Computed values

zirconium dioxide (P42/nmc) was studied in DFT (PBE), where its calculated VBM–CBM gap equals 4.05 eV. Experimentally, ZrO2 (P42/nmc) has a band gap of 5.8 eV (tetragonal).
Within DFT (PBE), rock-salt rubidium chloride (Fm-3m) (+1.5% (001) biaxial strain) is found to have a calculated VBM–CBM gap of 4.75 eV. In experiments on unstrained RbCl (Fm-3m), the band gap is 8.3 eV.
CdTe5 (Pmna) (under uniaxial strain of +0.5% in the [010] direction) was studied in PBE+D3(BJ), where its calculated VBM–CBM gap equals 0.00 eV.
Within PBE+D3(BJ), a two-dimensional (2D) nanosheet of Al4SSe2Te is found to have a calculated VBM–CBM gap of 1.66 eV.
Within hybrid DFT (HSE06), CaCd2P2 (P-3m1) (at 3 GPa) is found to have a calculated VBM–CBM gap of 1.82 eV. In experiments on CaCd2P2 (P-3m1) at ambient pressure, the band gap is 1.58 eV (powder, photoluminescence).
Within HSE06@PBE, B6N5P (Cm) is found to have a calculated VBM–CBM gap of 2.34 eV.
Within DFT (PBE), Ge7S3Se4 (R3m) (R3m configuration, 43% heteroatomic pairs) is found to have a calculated VBM–CBM gap of 0.56 eV.
Within DFT (r2SCAN), InN4Sc2Y (R3m) (-1.2% (0001) biaxial strain) is found to have a calculated VBM–CBM gap of 1.04 eV.
NaPO3 (R-3c) (-3% biaxial strain in the (0001) plane) was studied in DFT (r2SCAN), where its calculated VBM–CBM gap equals 4.23 eV.
barium monoxide (P4/nmm) was studied in hybrid DFT (HSE06), where its calculated VBM–CBM gap equals 4.88 eV. When BaO (Fm-3m) is measured, the band gap is 4.2 eV (single crystal).
Within DFT (PBEsol), ZrPtSi2 (Pmc21) is found to have a calculated VBM–CBM gap of 0.00 eV.
Within r²SCANh, Cd5S2Se2Te (I-4m2) (under uniaxial strain of -3% in the [001] direction) is found to have a calculated VBM–CBM gap of 1.60 eV.
Se8Sn3Ti (C2/m) (-1% (100) biaxial strain) was studied in r²SCAN+D3(BJ), where its calculated VBM–CBM gap equals 0.00 eV.
Within HSE06@PBE, Li2BiNbO6 (R3) is found to have a calculated VBM–CBM gap of 3.08 eV.
MnVN2 (R-3m) (-3% uniaxial strain along [11-20]) was studied in DFT (PBE), where its calculated VBM–CBM gap equals 0.00 eV.
Within GW (G0W0@PBE), AsMg3P (Pmm2) (+2% (001) biaxial strain) is found to have a calculated VBM–CBM gap of 1.92 eV.
Within hybrid DFT (HSE06), BiBr2F2Na (P4mm) (-1% (001) biaxial strain) is found to have a calculated VBM–CBM gap of 2.29 eV.
C2GeMn6Zn (P4/mmm) (under uniaxial strain of +0.5% in the [001] direction) was studied in AM05, where its calculated VBM–CBM gap equals 0.00 eV.
Within GW (G0W0@PBE), Ba2O6TiZr (Fm-3m) is found to have a calculated VBM–CBM gap of 3.95 eV. In experiments on Ba2O6TiZr (alloy, Pm-3m), the band gap is 3.3 eV (diffuse reflectance).
HfMo3N6Ti2 (P3m1) was studied in SCAN, where its calculated VBM–CBM gap equals 0.00 eV.
Within PBE+D3(BJ), 4H-silicon carbide (P63mc) is found to have a calculated VBM–CBM gap of 2.28 eV. When it is measured, the band gap is 3.2 eV (4H, indirect).
Cd4SSeTe2 (P3m1) (under uniaxial strain of +1% in the [0001] direction) was studied in hybrid DFT (HSE06), where its calculated VBM–CBM gap equals 0.67 eV.
Within DFT (r2SCAN), O4SiSn (P2) is found to have a calculated VBM–CBM gap of 3.28 eV.
VZr (Cmmm) was studied in WC (remark: not the ground state), where its calculated VBM–CBM gap equals 0.00 eV.
AlGa3O6 (Cm) (under uniaxial strain of -1.2% in the [010] direction) was studied in HSE06@PBE, where its calculated VBM–CBM gap equals 4.25 eV. In the lab, Al0.5Ga1.5O3 (alloy, monoclinic beta, C2/m) shows a band gap of 5.15 eV (film, XPS energy loss onset).
C4NbTa3 (Cmmm) was studied in DFT (PBE), where its calculated VBM–CBM gap equals 0.00 eV.
Within DFT (PBE), C40 TaSi2 (P6422) (-2.25% biaxial strain in the (11-20) plane, other dimensions held) is found to have a calculated VBM–CBM gap of 0.00 eV. In the lab, unstrained TaSi2 (P6222) shows a band gap of 0 eV (a metal, no gap).
Ga2InN6Sc3 (C2/c) was studied in LAK, where its calculated VBM–CBM gap equals 2.22 eV.
K2PbSnO3 (C2) (+2% biaxial strain in the (001) plane, other dimensions held) was studied in HSE06@PBE (remark: doubtful: the step to a band edge, which was taken from another method's bands, may not hold here), where its calculated VBM–CBM gap equals 1.98 eV.
Within GW (G0W0@PBE), titania (P42/mnm) (lattice parameters set to SnO2 values) is found to have a calculated VBM–CBM gap of 2.55 eV. As measured, unstrained TiO2 (rutile, P42/mnm) has a band gap of 3.0 eV (direct).
Within PBE0, N5Sc4Y (C2/m) is found to have a calculated VBM–CBM gap of 1.60 eV.
Within GLLB-SC, ilmenite-type MgSnO3 (R-3) (+1.5% uniaxial strain along [0001]) is found to have a calculated VBM–CBM gap of 5.28 eV. Experiment gives MgSnO3 (phase not stated) an optical gap of 3.38 eV (film, direct allowed, spray-deposited from 1:1 Mg:Sn solution, annealed at 500 C, Tauc plot).